formula, space group, system, functional, remark, result, observed
TaSTe, R3m, "2D form, 3L", PBE+D3(BJ), doubtful, work function 4.15 eV, -
CuAgBr2, P-4m2, "neutral Br vacancy, 32-atom cell", DFT (r2SCAN), -, mean outward shift of the defect site's first shell of neighbours -1.005 Å; largest shift of a host atom 1.293 Å, -
Ga4PAs3, Amm2, "neutral Ga vacancy (next to 4 As), 32-atom cell, from the pure elements", PBE+D3, doubtful: it includes the strain energy of another functional's geometry, defect formation energy 2.65 eV, -
Mg2SnGeO6, R3, -, DFT (PBEsol), -, volume 10.4 Å³/atom, -
SnPbSTe, R3m, "Ga substituting for Pb, 1 in 7", DFT (PBE), -, lattice constant a 4.366 Å; lattice constant c 21.50 Å; mean distance from the doped site to its 3 nearest neighbours 2.919 Å; change in volume per atom -3.577 %, -
hafnium germanate, Cmmm, -, DFT (LDA), -, mean electron mass 0.35 m_e, -
anti-CdCl2-type Cs2O, R-3m, "(11-20) surface, 18.6 Å film", BLYP, -, ionization energy 1.06 eV, -
merenskyite (palladium ditelluride), -, -, DFT (PBE), -, energy of formation -0.33 eV/atom, "formation enthalpy -75.75 kJ/mol, or -0.2617 eV/atom (298.15 K, solution calorimetry)"
Ru2PtNi2Al5, P4/mmm, -, PET-OMat-S (machine-learned potential), without LO-TO splitting, top optical phonon 371 cm-1, -
CsBrF4, Immm, "neutral F vacancy (site 1 of 3), 24-atom cell", DFT (PBEsol), -, net spin moment of the cell 1 μB; largest spin moment on one atom 0.344 μB, -
Al2InGa3Sb6, Cm, "(010) facet, film thickness 6.6 Å", DFT (PBEsol), -, surface energy 0.60 J/m2, -
CsCl-type MgAu, -, -, SevenNet-l3i5 (machine-learned potential), -, shear modulus (Hill average) 9.03 GPa; Young's modulus (Hill average) 26.18 GPa; elastic constant C11 87.26 GPa; elastic constant C12 83.54 GPa; elastic constant C44 21.99 GPa, -
Ga4B2Sb5P, P1, -, DFT (LDA), -, energy of mixing from Ga2BP3 and Ga2BSb3 in the Cc structure 39.35 meV/atom, -
manganese monoantimonide, P6_3/mmc, "(11-20) facet, film thickness 6.0 Å", DFT (PBEsol), -, surface energy 1.23 J/m2, -
Ga3Al3PSb5, P3m1, "neutral Al vacancy (site 1 of 3), 36-atom cell, from the pure elements", DFT (r2SCAN), doubtful: it includes the strain energy of another functional's geometry, defect formation energy 3.38 eV, -
VNbC2, R-3m, -, DFT (PBE), -, theoretical band gap 0.00 eV, -
cuprite dicopper oxide, -, "(111) facet, film thickness 9.8 Å", vdW-DF-cx, doubtful: it includes the strain energy of another functional's geometry, surface energy 1.03 J/m2, -
SnZrS4, P2/m, -, r²SCAN+rVV10, -, volume 23.1 Å³/atom, -
1T-niobium(IV) selenide, P-3m1, "2D form, 1L nanosheet", DFT (PBE), -, work function 4.91 eV, NbSe2 (P63/mmc): work function 5.9 eV
NaH6TeO6F, R3, "neutral H vacancy defect (Vac_H) (site 1 of 2), 30 atoms/cell", DFT (PBE), doubtful, largest spin moment on one atom 0.422 μB, -
BaSrZnTeO6, F-43m, -, DFT (PBEsol), doubtful, mean electronic relative permittivity 4.691; long-wavelength refractive index (mean over directions) 2.166, -
In5GaN3As3, P31m, -, DFT (LDA), -, lattice constant a 6.500 Å; lattice constant c 6.501 Å, -
zinc(II) oxide, -, "(110)-cut slab, ca. 9 Å thick, outermost zinc exchanged for magnesium", DFT (LDA), -, ionization energy 4.47 eV, -
SnGeSi4O12, C222, -, DFT (PBEsol), -, volume 15.4 Å³/atom, -
TiBr3, -, sheet, DFT (PBEsol), -, largest spin moment on one atom 0.810 μB, -
Hf3SiO8, Cmmm, -, MACE-MPA-0 (machine-learned potential), -, volume 11.4 Å³/atom, -
AlInO3, P6_3/mmc, "(10-10) facet, film thickness 11.3 Å", MACE-MPA-0 (machine-learned potential), -, surface energy 0.91 J/m2, -
Li2Al2Si3GeO12, P1, -, rigid-ion Morse (force field), -, volume 10.0 Å³/atom, -
SnPtS4, C2/m, "2D form, 3L", optB88-vdW, -, electron affinity 5.37 eV, -
Hf2PS2Cl, Pm, "sheet, 2 layers", HSE06@PBE, doubtful, electron affinity 4.88 eV, -
ZrTiS2Se2, P-3m1, -, PBE+D3(BJ), -, energy of formation -1.38 eV/atom, -
cubic strontium titanium oxide, Pm-3m, "Bi incorporated on the Ti sublattice (Bi_Ti), 1 of 8 replaced", DFT (LDA), doubtful, net spin moment of the cell 0.413 μB; largest spin moment on one atom 0.097 μB, -